{"compound": "Mn2NiN", "space_group": "P63/mmc", "method": "DFT-r2SCAN", "shear modulus [GPa]": 87.8, "Young's modulus [GPa]": 221, "Poisson ratio": 0.26, "density [g/cm³]": 7.01, "hydrostatic bulk modulus [GPa]": 152, "universal anisotropy index": 0.04}
{"compound": "Pd2Cu2Zn3", "space_group": "C2/m", "method": "DFT-r2SCAN", "shear modulus [GPa]": 36.6, "Young's modulus [GPa]": 101, "Poisson ratio": 0.39, "density [g/cm³]": 9.59, "hydrostatic bulk modulus [GPa]": 148, "universal anisotropy index": 10}
{"compound": "YbMgGa4", "space_group": "P-6m2", "method": "DFT-r2SCAN", "shear modulus [GPa]": 39.8, "Young's modulus [GPa]": 99.3, "Poisson ratio": 0.25, "density [g/cm³]": 6.96, "hydrostatic bulk modulus [GPa]": 64.4, "universal anisotropy index": 0.39}
{"compound": "HoRhZn", "space_group": "Pnma", "method": "DFT-r2SCAN", "shear modulus [GPa]": 33.5, "Young's modulus [GPa]": 91.5, "Poisson ratio": 0.37, "density [g/cm³]": 10.1, "hydrostatic bulk modulus [GPa]": 114, "universal anisotropy index": 0.73}
{"compound": "VMnRh2", "space_group": "P4/mmm", "method": "DFT-r2SCAN", "shear modulus [GPa]": 74.8, "Young's modulus [GPa]": 197, "Poisson ratio": 0.32, "density [g/cm³]": 9.49, "hydrostatic bulk modulus [GPa]": 173, "universal anisotropy index": 1.1}
{"compound": "pyrochlore Tm2Sn2O7", "method": "DFT-r2SCAN", "shear modulus [GPa]": 107, "Young's modulus [GPa]": 271, "Poisson ratio": 0.27, "density [g/cm³]": 8.36, "hydrostatic bulk modulus [GPa]": 194, "universal anisotropy index": 0.06}
{"compound": "HfTaCo", "space_group": "Fmmm", "method": "DFT-r2SCAN", "shear modulus [GPa]": 50.6, "Young's modulus [GPa]": 139, "Poisson ratio": 0.38, "density [g/cm³]": 14.2, "hydrostatic bulk modulus [GPa]": 185, "universal anisotropy index": 0.94}
{"compound": "perovskite CsCaF3", "method": "DFT-r2SCAN", "shear modulus [GPa]": 30.7, "Young's modulus [GPa]": 77.6, "Poisson ratio": 0.26, "density [g/cm³]": 4.14, "hydrostatic bulk modulus [GPa]": 55.0, "universal anisotropy index": 0.34, "experiment": "shear modulus = 30.6 GPa (Voigt average of measured elastic constants), bulk modulus = 50.9 GPa (from measured elastic constants)"}
{"compound": "TiTa4W", "space_group": "C2/m", "method": "DFT-r2SCAN", "shear modulus [GPa]": 73.1, "Young's modulus [GPa]": 195, "Poisson ratio": 0.34, "density [g/cm³]": 15.1, "hydrostatic bulk modulus [GPa]": 198, "universal anisotropy index": 0.13}
{"compound": "La3Pt2AuIn3", "space_group": "P-62m", "method": "DFT-r2SCAN", "shear modulus [GPa]": 34.8, "Young's modulus [GPa]": 92.4, "Poisson ratio": 0.33, "density [g/cm³]": 10.2, "hydrostatic bulk modulus [GPa]": 88.2, "universal anisotropy index": 0.56}
{"compound": "Au3InSn", "space_group": "Pmmn", "method": "DFT-r2SCAN", "shear modulus [GPa]": 10.2, "Young's modulus [GPa]": 29.6, "Poisson ratio": 0.44, "density [g/cm³]": 12.9, "hydrostatic bulk modulus [GPa]": 79.2, "universal anisotropy index": 5.8}
{"compound": "La2Ni3RuSi4", "space_group": "P-4m2", "method": "DFT-r2SCAN", "shear modulus [GPa]": 78.6, "Young's modulus [GPa]": 197, "Poisson ratio": 0.25, "density [g/cm³]": 6.77, "hydrostatic bulk modulus [GPa]": 133, "universal anisotropy index": 0.35}
{"compound": "MnAg2Au", "space_group": "I4/mmm", "method": "DFT-r2SCAN", "shear modulus [GPa]": 35.0, "Young's modulus [GPa]": 95.1, "Poisson ratio": 0.36, "density [g/cm³]": 11.5, "hydrostatic bulk modulus [GPa]": 113, "universal anisotropy index": 2.2}
{"compound": "MnVO3-I", "method": "r2SCAN+U", "shear modulus [GPa]": 67.7, "Young's modulus [GPa]": 179, "Poisson ratio": 0.32, "density [g/cm³]": 4.82, "hydrostatic bulk modulus [GPa]": 163, "universal anisotropy index": 0.44}
{"compound": "La5MgRe3O16", "space_group": "P-1", "method": "DFT-r2SCAN", "shear modulus [GPa]": 66.7, "Young's modulus [GPa]": 174, "Poisson ratio": 0.31, "density [g/cm³]": 7.91, "hydrostatic bulk modulus [GPa]": 147, "universal anisotropy index": 0.27}
{"compound": "MgRu2Sn", "space_group": "Fm-3m", "method": "DFT-r2SCAN", "shear modulus [GPa]": 88.9, "Young's modulus [GPa]": 228, "Poisson ratio": 0.28, "density [g/cm³]": 9.22, "hydrostatic bulk modulus [GPa]": 174, "universal anisotropy index": 0.45}
{"compound": "K2MnVF6", "space_group": "Fm-3m", "method": "r2SCAN+U", "shear modulus [GPa]": 33.7, "Young's modulus [GPa]": 87.7, "Poisson ratio": 0.30, "density [g/cm³]": 3.44, "hydrostatic bulk modulus [GPa]": 73.9, "universal anisotropy index": 0.84}
{"compound": "diaboleite (Pb2Cu(OH)4Cl2)", "method": "r2SCAN+rVV10", "shear modulus [GPa]": 17.8, "Young's modulus [GPa]": 46.7, "Poisson ratio": 0.31, "density [g/cm³]": 5.51, "hydrostatic bulk modulus [GPa]": 39.3, "universal anisotropy index": 1.1, "experiment": "density = 5.42 g/cm³ (diaboleite, single crystal, microbalance)"}
{"compound": "ZnTiV(PO4)3", "space_group": "Cc", "method": "r2SCAN+U", "shear modulus [GPa]": 52.2, "Young's modulus [GPa]": 140, "Poisson ratio": 0.34, "density [g/cm³]": 3.43, "hydrostatic bulk modulus [GPa]": 145, "universal anisotropy index": 0.42}
{"compound": "Ba4SnS5", "space_group": "I4", "method": "r2SCAN+rVV10", "shear modulus [GPa]": 20.4, "Young's modulus [GPa]": 52.9, "Poisson ratio": 0.30, "density [g/cm³]": 4.39, "hydrostatic bulk modulus [GPa]": 43.6, "universal anisotropy index": 2.0}
{"compound": "Bi2Ti3(PO4)6", "space_group": "R3", "method": "DFT-r2SCAN", "shear modulus [GPa]": 32.9, "Young's modulus [GPa]": 83.3, "Poisson ratio": 0.27, "density [g/cm³]": 4.08, "hydrostatic bulk modulus [GPa]": 59.2, "universal anisotropy index": 0.44}
{"compound": "ZrH2Te", "space_group": "R3m", "method": "DFT-r2SCAN", "shear modulus [GPa]": 59.0, "Young's modulus [GPa]": 145, "Poisson ratio": 0.23, "density [g/cm³]": 6.44, "hydrostatic bulk modulus [GPa]": 88.8, "universal anisotropy index": 0.53}
{"compound": "CrS2", "space_group": "Fd-3m", "method": "DFT-r2SCAN", "shear modulus [GPa]": 19.2, "Young's modulus [GPa]": 51.0, "Poisson ratio": 0.33, "density [g/cm³]": 3.53, "hydrostatic bulk modulus [GPa]": 49.2, "universal anisotropy index": 0.02}
{"compound": "YRhCu", "space_group": "Cmcm", "method": "DFT-r2SCAN", "shear modulus [GPa]": 39.3, "Young's modulus [GPa]": 106, "Poisson ratio": 0.35, "density [g/cm³]": 7.94, "hydrostatic bulk modulus [GPa]": 119, "universal anisotropy index": 0.54}